With PW91, we obtain for β-silicon nitride(0001) surface [P63/m] (4.4 Å film) a valence band maximum below the vacuum level of 5.88 eV.
With PBEsol, we obtain for the (100) surface plane of TiSiO4 (titanium orthosilicate) [Cmmm] (15.6 Å film) a valence band maximum below the vacuum level of 7.52 eV.
Calculations on SnTiS4(110) surface [Imma] (10.0 Å film) with RPBE yield a valence band maximum below the vacuum level of 6.12 eV.
With PBEsol, we obtain for SnPb4Se4Te(11-20) surface [R3m] (8.7 Å film) a valence band maximum below the vacuum level of 4.59 eV.
Calculations on InScO3(100) surface [C2/m] (11.5 Å film) with PBEsol yield a valence band maximum below the vacuum level of 6.68 eV.
Calculations on the (100) surface plane of HfO2 (hafnium oxide) [P42/nmc] (8.9 Å film) with HSE06@PBE yield a valence band maximum below the vacuum level of 6.23 eV.
Calculations on the (10-11) surface of lonsdaleite (C) [P63/mmc] (16.4 Å film, hydrogen-capped) with optB88-vdW yield a valence band maximum below the vacuum level of 3.24 eV.
Calculations on Al2GaAs3(100) surface [I-4m2] (6.0 Å film) with PBEsol yield a valence band maximum below the vacuum level of 5.26 eV.
With LDA, we obtain for a sheet of GeTiO3 [R-3] (2 layers) a valence band maximum below the vacuum level of 5.57 eV.
Calculations on AlGa2As3(11-20) surface [P3m1] (6.0 Å film) with PBEsol yield a valence band maximum below the vacuum level of 5.15 eV.
With PBEsol, we obtain for Cd2SrSb2(11-20) surface [P-3m1] (9.6 Å film) a valence band maximum below the vacuum level of 3.88 eV.
With LDA, we obtain for a sheet of InTe (indium monotelluride) [P63/mmc] (1 layer) a valence band maximum below the vacuum level of 5.32 eV.
With PBE0@PBE, we obtain for PbMgSSe(11-20) surface [R3m] (6.1 Å film) a valence band maximum below the vacuum level of 5.37 eV.
Calculations on neutral Ge_As in a sheet of GeAsSe (24-atom cell) with rSCAN (remark: doubtful) yield a valence band maximum below the vacuum level of 5.63 eV.
Calculations on a sheet of AlOCl (aluminum oxychloride) [Pmmn] (3 layers) with HSE06@PBE yield a valence band maximum below the vacuum level of 8.87 eV.
Calculations on a sheet of ZrSSe [P-3m1] (3 layers) with LDA (remark: doubtful) yield a valence band maximum below the vacuum level of 5.91 eV.
With PBE+D3(BJ), we obtain for a sheet of GaS (gallium(II) sulfide) [R3m] (2 layers) a valence band maximum below the vacuum level of 5.98 eV. Measurements on GaS (P63/mmc) find an ionisation energy of 6.5 eV (ultraviolet photoemission in ultrahigh vacuum).
Calculations on the (001) surface plane of clausthalite (lead selenide) (15.5 Å film) with WC yield a valence band maximum below the vacuum level of 4.60 eV.
With HSE06@PBE, we obtain for HfPbS3(010) surface [Pnma] (3.8 Å film) a valence band maximum below the vacuum level of 7.05 eV.
Calculations on the (010) surface of HfSnO4 [Cmmm] (13.7 Å film) with PBE yield a valence band maximum below the vacuum level of 7.29 eV.
With LDA, we obtain for a sheet of Si3H a valence band maximum below the vacuum level of 4.99 eV.
Calculations on a sheet of Hf3Se5Te with r2SCAN yield a valence band maximum below the vacuum level of 5.64 eV.
Calculations on In6P3SbAs2(10-10) surface [P31m] (19.2 Å film) with HSE06+D3(BJ)-ATM yield a valence band maximum below the vacuum level of 5.16 eV.
With rev-vdW-DF2, we obtain for a sheet of Bi3SbTe6 [Pm] (1 layer) a valence band maximum below the vacuum level of 5.43 eV.
Calculations on a sheet of SiS2 (silicon disulfide) [P21/c] (1 layer) with PBE+D3(BJ) yield a valence band maximum below the vacuum level of 6.47 eV.
With PBE, we obtain for a (010) film of YScInN3 (about 7 Å thick (on the ordered crystal's own axes), with Lu for the outermost Y) a valence band maximum below the vacuum level of 4.04 eV.
With r2SCAN, we obtain for a sheet of SnHfSe4 [C2/m] (1 layer) a valence band maximum below the vacuum level of 6.10 eV.
Calculations on zinc blende SiGe(110) surface (5.9 Å film, hydrogen-capped) with PBE yield a valence band maximum below the vacuum level of 4.75 eV.
Calculations on a sheet of Bi2InSbTe6 [Pm] (2 layers) with PBE+D3 (remark: doubtful) yield a valence band maximum below the vacuum level of 5.07 eV.
With HSE06@PBE, we obtain for a sheet of SnSSe [C2/m] (2 layers) a valence band maximum below the vacuum level of 6.63 eV.
Calculations on TiCdCu2S4(100) surface [I-42m] (5.4 Å film) with r2SCAN yield a valence band maximum below the vacuum level of 6.12 eV.
With WC, we obtain for Pb3GeSn2(11-20) surface [P3m1] (7.1 Å film) a valence band maximum below the vacuum level of 4.04 eV.